First-principles data

1. NaSr2IO6 [P21/c]: G0W0 from r2SCAN calculated band gap by G0W0 5.79 eV
2. alpha-Si3N4 [P31c]: G0W0 from r2SCAN calculated band gap by G0W0 7.01 eV [experiment: optical gap = 5.6 eV (powder, diffuse reflectance edge)]
3. Ag2MoO4 [Fd-3m]: G0W0 from r2SCAN calculated band gap by G0W0 3.50 eV [experiment: optical gap = 3.38 eV (the highest of five samples, the lowest being 3.30 eV, at an unstated temperature, by diffuse reflectance, on a powder)]
4. Bi3ScS6 [R-3]: G0W0 from r2SCAN calculated band gap by G0W0 2.41 eV
5. Mg2Al2Se3S2 [P-3m1]: G0W0 from r2SCAN calculated band gap by G0W0 3.08 eV
6. TiSn3O8 [Immm]: G0W0 from r2SCAN calculated band gap by G0W0 3.92 eV
7. La2OSe2 [P21/c]: G0W0 from r2SCAN calculated band gap by G0W0 3.60 eV
8. Ge3TeSe2 [P3m1]: G0W0 from r2SCAN calculated band gap by G0W0 0.75 eV
9. smithsonite (ZnCO3) [R-3c]: G0W0 from r2SCAN calculated band gap by G0W0 6.98 eV
10. LaAsSe4 [P-1]: G0W0 from r2SCAN calculated band gap by G0W0 1.33 eV
11. Mg3CdTe4 [P-4m2], atoms: as cut: G0W0 from r2SCAN calculated band gap by G0W0 3.39 eV [experiment: Mg3CdTe4 (alloy, F-43m): band gap = 2.8 eV (film)]
12. Zn(NO3)2·2H2O [P21/c]: G0W0 from r2SCAN calculated band gap by G0W0 7.44 eV
13. NaAlSe2 [I4/mcm]: G0W0 from r2SCAN calculated band gap by G0W0 4.07 eV
14. scheelite-type CaMoO4 [I41/a]: G0W0 from r2SCAN calculated band gap by G0W0 5.72 eV [experiment: band gap = 4.5 eV (tetragonal scheelite, single crystal, optical absorption)]
15. LiBa4Sb3O12 [Im-3m]: G0W0 from r2SCAN calculated band gap by G0W0 4.05 eV
16. Mg2GeO4 [Imma]: G0W0 from r2SCAN calculated band gap by G0W0 6.39 eV [experiment: Mg2GeO4 (spinel, Fd-3m): optical gap = 5.1 eV (film, spectroscopic ellipsometry)]
17. CaAl2O4 [P21/m]: G0W0 from r2SCAN calculated band gap by G0W0 8.21 eV
18. CsGaS3 [P21/c]: G0W0 from r2SCAN calculated band gap by G0W0 4.62 eV [experiment: band gap = 2.78 eV (powder, optical absorption edge)]
19. 1:2 ordered perovskite Ba3CaNb2O9: G0W0 from r2SCAN calculated band gap by G0W0 4.75 eV
20. LiAlSe2 [Pna21]: G0W0 from r2SCAN calculated band gap by G0W0 5.06 eV [experiment: band gap = 3.6 eV (powder, optical band gap)]
21. LiBiS2 [R-3m], atoms: as cut: G0W0 from r2SCAN calculated band gap by G0W0 2.17 eV
22. BaLaAlO4 [P212121]: G0W0 from r2SCAN calculated band gap by G0W0 7.04 eV
23. BaGa2GeSe6 [P1]: G0W0 from r2SCAN calculated band gap by G0W0 3.20 eV [experiment: BaGa2GeSe6 (alloy, R3): band gap = 2.22 eV]
24. Al2SbP [I-42d]: G0W0 from r2SCAN calculated band gap by G0W0 2.06 eV